Computed values

Within r2SCAN meta-GGA, SnPb₂ZnSeTe₃ (space group Pm, #6) is found to have a D_calc of 6.795 g cm⁻³, a nearest-neighbor distance averaged over all atoms of 2.786 Å, a cell length a of 7.699 Å, a b lattice parameter of 4.434 Å, a lattice parameter c of 7.764 Å and a lattice angle β of the conventional cell of 102.2 °.
Within r2SCAN+D3(BJ), SAt (space group P1̄, #2) is found to have a D_calc of 5.262 g cm⁻³, a nearest-neighbor distance averaged over all atoms of 2.398 Å, a cell length a of 4.590 Å, a b lattice parameter of 5.953 Å, a lattice parameter c of 6.265 Å and an average distance from the S site to the atoms in its nearest-neighbour shell of 2.061 Å.
MgPbP₂ (space group I4̄2d, #122) was studied in r2SCAN meta-GGA, where its D_calc equals 4.614 g cm⁻³, its nearest-neighbor distance averaged over all atoms equals 2.562 Å, its cell length a equals 5.961 Å, its lattice parameter c equals 11.89 Å and its average distance from the Pb site to its 4 nearest neighbors equals 2.615 Å.
Within r2SCAN meta-GGA, Zr₂TaNbGe₂ (space group P4̄m2, #115) is found to have a D_calc of 8.922 g cm⁻³, a nearest-neighbor distance averaged over all atoms of 2.770 Å, a cell length a of 3.851 Å, a lattice parameter c of 7.550 Å and an average distance from the Zr site to its 5 nearest neighbors of 2.827 Å.
Hf2SiGe3N8 (space group C2/m) was studied in r2SCAN meta-GGA, where its D_calc equals 7.801 g cm⁻³, its nearest-neighbor distance averaged over all atoms equals 1.948 Å, its cell length a equals 10.31 Å, its b lattice parameter equals 6.027 Å, its lattice parameter c equals 5.977 Å and its lattice angle β of the conventional cell equals 124.9 °.
Within r2SCAN meta-GGA, RuPtAl₂ (space group P4/mmm, #123) is found to have a D_calc of 10.68 g cm⁻³, a nearest-neighbor distance averaged over all atoms of 2.606 Å, an avg. distance from Ru to its 8 NNs of 2.606 Å and an avg. distance from Pt to its 8 NNs of 2.606 Å.
In experiments on AgCN (R3m), the density is 3950 kg/m³ (298 K). Within r2SCAN+D3(BJ), AgCN (space group P6mm) is found to have a D_calc of 4.434 g cm⁻³, a nearest-neighbor distance averaged over all atoms of 1.440 Å and a cell length a of 3.342 Å.
ReAlPb (space group P4/nmm, #129) was studied in DFT (PBEsol), where its D_calc equals 12.38 g cm⁻³, its nearest-neighbor distance averaged over all atoms equals 2.720 Å, its cell length a equals 3.237 Å, its lattice parameter c equals 10.76 Å and its average distance from the Pb site to its 10 nearest neighbors equals 3.174 Å.
BaAgZnAs2 (space group I-4m2) was studied in r2SCAN meta-GGA, where its D_calc equals 6.535 g cm⁻³, its nearest-neighbor distance averaged over all atoms equals 2.797 Å, its cell length a equals 4.283 Å, its lattice parameter c equals 12.75 Å and its average distance from the Ag site to its 4 nearest neighbors equals 2.633 Å.
Within DFT (PBEsol), LuCoIrGe₂ (space group I4̄m2, #119) is found to have a D_calc of 11.88 g cm⁻³, a nearest-neighbor distance averaged over all atoms of 2.515 Å, a cell length a of 3.969 Å, a lattice parameter c of 10.14 Å and an average distance from the Lu site to its 16 nearest neighbors of 3.141 Å.
Within DFT (PBEsol), NiCu4Sn (space group F-43m) is found to have a D_calc of 9.249 g cm⁻³, a nearest-neighbor distance averaged over all atoms of 2.522 Å, a cell length a of 6.767 Å and an average distance from the Ni site to its 16 nearest neighbors of 2.836 Å.
Within r2SCAN meta-GGA, CaCu₄Sn (space group F4̄3m, #216) is found to have a D_calc of 7.388 g cm⁻³, a nearest-neighbor distance averaged over all atoms of 2.687 Å, a cell length a of 7.187 Å and an average distance from the Sn site to its 16 nearest neighbors of 3.013 Å.
Within r2SCAN meta-GGA, Li₂MgCdSb₂ (space group P4̄m2, #115) is found to have a D_calc of 4.441 g cm⁻³, a nearest-neighbor distance averaged over all atoms of 2.876 Å, a cell length a of 4.707 Å, a lattice parameter c of 6.650 Å and an average distance from the Sb site to its 8 nearest neighbors of 2.882 Å.
Al2InGa (space group P4/mmm) was studied in r2SCAN meta-GGA, where its D_calc equals 5.241 g cm⁻³, its nearest-neighbor distance averaged over all atoms equals 2.880 Å and its average distance from the Al site to its 12 nearest neighbors equals 2.992 Å.
Fe₅W₃ (space group R32, #155) was studied in r2SCAN meta-GGA, where its D_calc equals 13.14 g cm⁻³, its nearest-neighbor distance averaged over all atoms equals 2.419 Å, its cell length a equals 6.628 Å, its lattice parameter c equals 8.280 Å and its average distance from the W site to its 14 nearest neighbors equals 2.746 Å.
Within r2SCAN+rVV10, VPb₂I₆ (space group C2/m, #12) is found to have a D_calc of 5.726 g cm⁻³, a nearest-neighbor distance averaged over all atoms of 3.030 Å, a cell length a of 16.27 Å, a b lattice parameter of 4.334 Å, a lattice parameter c of 10.38 Å and a lattice angle β of the conventional cell of 103.5 °.
Within r2SCAN+rVV10, Sn₂TeMoS₈ (space group P3m1, #156) is found to have a D_calc of 4.561 g cm⁻³, a nearest-neighbor distance averaged over all atoms of 2.581 Å, a cell length a of 3.484 Å, a lattice parameter c of 24.84 Å and an average distance from the Te site to its 6 nearest neighbors of 2.678 Å.
Within r2SCAN meta-GGA, CsIn₄Cl₅ (space group I4/m, #87) is found to have a D_calc of 3.628 g cm⁻³, a nearest-neighbor distance averaged over all atoms of 2.996 Å, a cell length a of 10.37 Å, a lattice parameter c of 6.552 Å and an average distance from the Cl site to its 6 nearest neighbors of 3.287 Å.
Y₂Ge₂O₇ (space group P2₁/m, #11) was studied in r2SCAN meta-GGA, where its D_calc equals 4.792 g cm⁻³, its nearest-neighbor distance averaged over all atoms equals 1.825 Å, its cell length a equals 5.246 Å, its b lattice parameter equals 8.127 Å, its lattice parameter c equals 7.522 Å and its lattice angle β of the conventional cell equals 109.9 °.
Within DFT (PBEsol), Ti₃Zn₂Al (space group P2/m, #10) is found to have a D_calc of 5.515 g cm⁻³, a nearest-neighbor distance averaged over all atoms of 2.763 Å and an avg. distance from Al to its 12 NNs of 2.779 Å.
Within r2SCAN meta-GGA, Ta₂Al₃Si (space group Fmmm, #69) is found to have a D_calc of 6.484 g cm⁻³, a nearest-neighbor distance averaged over all atoms of 2.701 Å, a cell length a of 5.522 Å, a b lattice parameter of 9.166 Å, a lattice parameter c of 9.531 Å and an average distance from the Si site to its 6 nearest neighbors of 2.704 Å.
Pt₂Pd₂CoNi₃ (space group C2/m, #12) was studied in r2SCAN meta-GGA, where its D_calc equals 13.26 g cm⁻³, its nearest-neighbor distance averaged over all atoms equals 2.613 Å, its cell length a equals 8.922 Å, its b lattice parameter equals 5.447 Å, its lattice parameter c equals 5.450 Å and its lattice angle β of the conventional cell equals 127.6 °.
AgCuBi₂S₂Te₂ (space group C2, #5) was studied in r2SCAN meta-GGA, where its D_calc equals 6.309 g cm⁻³, its nearest-neighbor distance averaged over all atoms equals 2.519 Å, its cell length a equals 8.418 Å, its b lattice parameter equals 11.83 Å, its lattice parameter c equals 6.242 Å and its lattice angle β of the conventional cell equals 129.7 °.
Experimentally, NiSb2 (Pnnm) has a density of 8 g/cm³ (nisbite, calculated from X-ray cell) and a = 5.182, b = 6.317, c = 3.84 Å (diffraction, on the paper's own axes). Within r2SCAN meta-GGA, NiSb₂ (space group Pnnm, #58) is found to have a D_calc of 7.914 g cm⁻³, a nearest-neighbor distance averaged over all atoms of 2.542 Å, a cell length a of 5.185 Å, a b lattice parameter of 6.312 Å, a lattice parameter c of 3.875 Å and an average distance from the Sb site to its 4 nearest neighbors of 2.646 Å.